Within PBE, niobium titanium silicide (NbTi3Si4) [Pmmm] is found to have a cell volume per atom of 15.0 Å³/atom.

In experiments on MgO (Fm-3m), the volume is 9.28 Å³/atom (77 K, diffraction). magnesium oxide (MgO) [Fm-3m] was studied in r2SCAN, where its cell volume per atom equals 9.3 Å³/atom.